DFT results

When layered lithium cobaltate is calculated with r²SCAN+U, the incompressibility is 164 GPa. Experimentally, LiCoO2 (R-3m) has a bulk modulus of 141 GPa (layered rhombohedral (O3), powder, 300 K, high-pressure synchrotron XRD). We ran r²SCAN, from the optical spectrum on WCoB (Pnma) and found that its ħω_p (Drude) is 1.95 eV.